Calculated properties

r²SCAN gives CaHfN2 (R-3m) a volume of 13.0 Å³ per atom.
r²SCAN predicts that TiVW2 (Cmmm) has a volume of 15.3 Å³ per atom.
PBEsol predicts that eta-AuSn4 (Ccce) (uniaxially strained by -1.5% along [100]) has an electronic density of states near the Fermi level (within about 0.2 eV) of 0.428 states/eV per atom and a uniaxial tensile stress (negative in compression) of -1.000 GPa.
r²SCAN predicts that CaNSbY2 (P4/mmm) has a formation energy of -1.20 eV per atom.
PET-MAD-S 1.6 (machine-learned potential) gives RaGaO6I (P312) a minimum optical phonon frequency ω_min at the Γ point (imaginary modes negative) of 93.36 cm⁻¹.
When unstrained ZnTe (F-43m) is measured, the volume is 28.22 Å³/atom (diffraction). LDA predicts that sphalerite zinc telluride (-1.5% equibiaxial strain in (001)) has a volume of 26.3 Å³ per atom.
PET-MAD-S 1.6 (machine-learned potential) gives B7N3P2Sb2 (R3m) (remark: without LO-TO splitting) a maximum zone-center phonon frequency (no LO-TO splitting) of 1197 cm⁻¹.
As measured, Ca3Ga3O14Si2Ta (P321) has a static permittivity of 24.6 (langasite type, single crystal, along c, 290 K). r²SCAN predicts that CTGS (Ca3Ga3O14Si2Ta) has a static dielectric constant ε0 of 23.8.
AM05 gives Mg3CdSTe3 (R3m) a directionally averaged hole effective mass (harmonic mean) of 0.387 m₀.
As measured, unstrained HfS2 (P-3m1) has a band gap of 1.96 eV (indirect). GW (G0W0 from r²SCAN) predicts that CdI2-type hafnium disulphide (-0.75% equibiaxial strain in (0001)) has a computed energy gap of 2.12 eV.
rVV10 gives CdSbP (P3m1) (remark: doubtful) a mean magnitude of the group velocity on the Fermi surface of 7.324 10⁵ m/s.
HISS predicts that Co2FeGa3In (C2/m) (remark: doubtful) has an enthalpy of mixing ΔH_mix from the I4/mmm end members FeCo2In4 and FeCo2Ga4 of 18.82 meV/atom.